Task: estimate the HSEsol result for NiV (Pm-3m) (on the lattice of MoV).
Answer: computed band gap 0.00 eV

Q: What does optB88-vdW give for YLu3Sb2Te2 (Cm)?
A: The computed band gap is 0.00 eV.

Q: What does HSEsol give for TiNb2Mo3 (Cmmm)?
A: The computed band gap is 0.00 eV.

Measurements on LiO (P63/mmc) find an optical gap of 3.0 eV (powder, 295 K, UV/Vis diffuse reflectance).
Task: estimate the DFT-HSE06 result for LiO (P-62m).
Answer: computed band gap 4.23 eV

Task: estimate the GW (G0W0@PBE) result for antifluorite Na2S (Fm-3m).
Answer: computed band gap 4.31 eV

Task: estimate the DD-RSH-CAM result for BeCd3Te4 (Amm2).
Answer: computed band gap 2.07 eV

Task: estimate the DFT-HSE06 result for In2AlGaP3As (Cm) (under biaxial strain of -0.5% in the (010) plane).
Answer: computed band gap 1.83 eV

Task: estimate the r2SCAN+D3(BJ) result for H2HgF4 (C2/m) (at a pressure of 6 GPa) (remark: doubtful: two programs disagree under rVV10).
Answer: computed band gap 2.94 eV

Task: estimate the DFT-r2SCAN result for NbVMo4 (Cmmm).
Answer: computed band gap 0.00 eV

Task: estimate the HSE12 result for ZrTiMo2S8 (Cm) (remark: doubtful).
Answer: computed band gap 0.22 eV

Task: estimate the DFT-PBEsol result for AuAg (P-3m1).
Answer: computed band gap 0.00 eV

Task: estimate the PBEsol+DMFT result for Fe2AlSi (P4/mmm) (-2.4% biaxial strain in the (100) plane).
Answer: computed band gap 0.00 eV

Q: What does DFT-r2SCAN give for ScTaO4 (Pnc2)?
A: The computed band gap is 4.15 eV.

Task: estimate the DD-PBE0 result for Li5PSe (P4/mmm).
Answer: computed band gap 2.26 eV

Q: What does HISS give for Cd2Sn2AsSb3 (C2)?
A: The computed band gap is 0.51 eV.

Task: estimate the GW (G0W0@HSE06) result for SrClI (P4/nmm).
Answer: computed band gap 6.32 eV